First-principles data

- PtRh (P-6m2): MACE-MPA-0 (machine-learned potential) (remark: without LO-TO splitting) highest zone-center phonon frequency 181 cm⁻¹
- CaHgC4N4S4 (I-4): GGA-PBEsol (remark: without LO-TO splitting) highest zone-center phonon frequency 2122 cm⁻¹
- Sr2Bi3 (Immm): WC (remark: doubtful: it includes the strain energy of another functional's geometry) formation energy -0.75 eV per atom
- Mg2SrS3 (P-3m1): HSE06+BSE refractive index at 589 nm with excitons 2.480
- MgN6 (Fddd): HSE06 hybrid DFT calculated smallest direct gap 5.660 eV
- zinc-blende Si0.5Ge0.5, +2.4% isotropic strain within the (111) plane: WC calculated smallest direct gap 0.912 eV
- MgMoO4 (Cmcm): optPBE-vdW (remark: doubtful) mean electron effective mass 3.35 electron masses
- Pb2SiO4 (I4/mmm): r2SCAN meta-GGA (remark: without LO-TO splitting) highest zone-center phonon frequency 691 cm⁻¹
- YTiMoIr2 (I-4m2): GGA-PBEsol density of states within about 0.2 eV of the Fermi level 0.673 states/eV per atom, shear modulus (Hill average) 56.18 GPa, Young's modulus (Hill average) 152.8 GPa, elastic constant C11 257.0 GPa, elastic constant C12 131.7 GPa, elastic constant C13 149.2 GPa
- Ir3Ga2Al (P4/mmm), -0.75% isotropic strain within the (001) plane: GGA-PBEsol volume 13.6 Å³ per atom
- TiRhNi2 (I4/mmm), under 4.5 GPa: PBEsol+DMFT largest lasting moment of a d shell in the paramagnet 0.177 μB, largest instantaneous moment of a d shell 1.592 μB, mass enhancement of the quasiparticles 1.546
- CaIrO3-type MgGeO3, +1% (100) biaxial strain, out-of-plane dimension fixed: HSE06 hybrid DFT calculated smallest direct gap 4.580 eV [lab value: unstrained MgGeO3 (Pbca): optical gap = 5.68 eV (polycrystal, 295 K, diffuse reflectance)]